[r2SCAN+U] Nd8Cr7RhO24 in P-1: formation energy = -3.06 eV atom⁻¹
[DFT (r2SCAN)] RbNa₂NbO₄ in I4̄2m: formation energy = -2.39 eV atom⁻¹
[DFT (r2SCAN)] K₄BaNb₅O₁₅ in C2/m: formation energy = -2.86 eV atom⁻¹
[r2SCANh] CaTiTeO6 in P312: formation energy = -2.45 eV atom⁻¹
[DFT (PBEsol)] Y7RhZr8N16 in P-1: formation energy = -1.76 eV atom⁻¹
[DFT (r2SCAN)] YAl₂Si₂ in P3̄m1: formation energy = -0.41 eV atom⁻¹
[DFT (r2SCAN)] InAsS₄ in I4̄: formation energy = -0.32 eV atom⁻¹
[DFT (r2SCAN)] Pt₂Bi₃ in P6₃/mmc: formation energy = -0.20 eV atom⁻¹
[r2SCAN+rVV10] SrCaTbBiO6 in P-1: formation energy = -2.73 eV atom⁻¹
[DFT (PBEsol)] Zr₂PbC MAX phase: formation energy = -0.76 eV atom⁻¹
[r2SCAN+rVV10] Heusler Ni₂MnAl: formation energy = -0.50 eV atom⁻¹; vs experiment: Ni2MnAl (alloy, Pm-3m): formation enthalpy -128 kJ/mol (high-temperature direct reaction calorimetry)
[r2SCAN+rVV10] ordered Mg₀.₂Hg₀.₈Se in I4̄m2: formation energy = -0.47 eV atom⁻¹
[DFT (r2SCAN)] Ir₄Al₃Si in I4/mmm: formation energy = -0.87 eV atom⁻¹
[hybrid DFT (HSE06)] PtS2 in P-3m1: formation energy = -0.45 eV atom⁻¹; vs experiment: PtS2 (hexagonal, P-3m1): formation enthalpy -110.9 kJ/mol (298 K)
[DFT (r2SCAN)] RuSn in P2₁3: formation energy = -0.04 eV atom⁻¹
[DFT (r2SCAN)] MnCu₄Sn in F4̄3m: formation energy = -0.04 eV atom⁻¹